Simulation summary

Formula & Symmetry & System & Method & Bulk modulus K [GPa] & experimental value \\
\hline
gamma-P$_{3}$N$_{5}$ & Imm2, #44 & - & DFT-PBE & 127 & bulk modulus = 116 GPa (powder, synchrotron XRD in a diamond anvil cell to 32.6 GPa) \\
Li$_{7}$Pt$_{2}$As$_{3}$ & P3m1, #156 & - & DFT-r2SCAN & 71 & - \\
cryolite-type Na$_{3}$YCl$_{6}$ & - & - & DFT-PBE & 17 & - \\
Ir$_{4}$BiAs$_{3}$ & Imm2, #44 & - & DFT-r2SCAN & 185 & - \\
Cu$_{3}$ICl$_{2}$ & I-4m2, #119 & - & r²SCAN+rVV10 & 54 & - \\
YNi$_{4}$B & P6/mmm, #191 & - & DFT-r2SCAN & 174 & - \\
KCu$_{2}$NbSe$_{4}$ & Ama2, #40 & - & r²SCAN+rVV10 & 27 & - \\
Na2Nb4O7(SeO3)4 & P-1 & - & r²SCAN+rVV10 & 67 & - \\
Ba$_{2}$Nb$_{5}$O$_{9}$ & P4/mmm, #123 & - & DFT-PBE & 178 & - \\
AgYTe$_{2}$ & R-3m, #166 & - & DFT-r2SCAN & 50 & - \\
Sn$_{16}$ICl$_{8}$F$_{55}$ & P4mm, #99 & - & r²SCAN+rVV10 & 28 & - \\
CsMn$_{2}$Sb$_{2}$ & P-3m1, #164 & - & DFT-r2SCAN & 28 & - \\
hexagonal epsilon-NbN & - & - & DFT-r2SCAN & 333 & NbN (hexagonal epsilon, P63/mmc): bulk modulus = 373 GPa (ceramic, 300 K, ultrasonic measurements) \\
Co$_{5}$Ni & P4/mmm, #123 & - & DFT-r2SCAN & 200 & - \\
W$_{2}$IrB$_{6}$ & R-3m, #166 & - & DFT-r2SCAN & 317 & - \\
NaZr$_{2}$AsTe$_{2}$ & R-3m, #166 & - & r²SCAN+rVV10 & 60 & - \\
MoGaSb & P4/nmm, #129 & - & DFT-r2SCAN & 149 & - \\
Sc$_{2}$Ta$_{3}$C$_{5}$ & C2/m, #12 & - & DFT-PBE & 258 & - \\
Cs$_{3}$TaSnSb$_{4}$ & P2$_{1}$, #4 & - & DFT-r2SCAN & 10 & - \\
RbScS$_{2}$ & R-3m, #166 & - & DFT-r2SCAN & 52 & - \\
Cu2Be & Pnma & no spin & DFT-r2SCAN & 158 & - \\
Rb$_{2}$PtO$_{2}$ & Immm, #71 & spin-unpolarized & DFT-r2SCAN & 63 & - \\
Sb$_{2}$O$_{3}$ & P2$_{1}$/m, #11 & - & r²SCAN+rVV10 & 24 & Sb2O3 (Pccn): bulk modulus = 27 GPa (powder, high-pressure X-ray diffraction) \\
TiVB3 & Cmcm & - & DFT-r2SCAN & 272 & - \\